DFT results

[DFT (r2SCAN)] CoAlO₃ in R3̄: frequency of the lowest Γ-point optical mode (negative values denote imaginary frequencies) = 312.3 1/cm
[DFT (r2SCAN)] Ba₃As₂P₄N₈O₆ in P1̄: volume = 13.7 Å³ per atom
[hybrid DFT (HSE06)] Hf2V3Co in R-3m, +2% uniaxial strain along [11-20]: density of states within about 0.2 eV of the Fermi energy = 0.303 states/eV per atom, strain energy E_s = 3.131 meV/atom, uniaxial stress (tension positive) = 3.390 GPa
[DFT (r2SCAN)] Cu2Ga2Se3Te in C2: hole conductivity effective mass (directional harmonic mean) = 0.200 m_0
[WC] BaFe₂PAs in I4mm, under uniaxial strain of +0.75% in the [100] direction: calculated E_g = 0.00 eV
[DFT (PBEsol)] BaSnS₂ in Pm (remark: doubtful): total (electronic + ionic) dielectric constant = 21.7
[DFT (PBEsol)] Ge₉Si₅ in R3m: elastic modulus C13 = 32.34 GPa, elastic modulus C33 = 166.1 GPa, elastic modulus C44 = 49.11 GPa, VRH Poisson's ratio = 0.213, empirical-model Hv = 8.272 GPa, longitudinal sound velocity v_l (polycrystalline) = 5.883 km s⁻¹
[DFT-LDA] Ag3AuSe2 in R32: calculated E_g = 0.64 eV [observed: Ag3AuSe2 (I4132): band gap = 0.9 eV (powder, diffuse reflectance)]
[hybrid DFT (HSE06)] CdHgMn2Te4 in P3m1, on the lattice of CdHgZn2Te4: largest single-site spin moment (m_max) = 4.653 Bohr magnetons
[PET-MAD-S 1.6 (machine-learned potential)] AgCuTl2Te4 in I-4: frequency of the lowest Γ-point optical mode (negative values denote imaginary frequencies) = 37.90 1/cm, directionally averaged lattice thermal conductivity κ_L at 300 K = 2.777 W m-1 K-1, lattice thermal conductivity perpendicular to the c axis at 300 K = 2.777 W m-1 K-1, c-axis phonon thermal conductivity κ_ph at T = 300 K = 2.777 W m-1 K-1, Tr(κ_L)/3 at 300 K with zero isotopic mass variance = 2.787 W m-1 K-1
[DFT (r2SCAN)] Ag₈CuNi in Cmmm: bulk elastic modulus = 114 GPa
[DFT (r2SCAN)] FePtNi₁₀ in C2/m, under uniaxial strain of -2.4% in the [010] direction, other dimensions fixed (remark: without LO-TO splitting): highest-frequency Γ mode without LO–TO splitting = 306 1/cm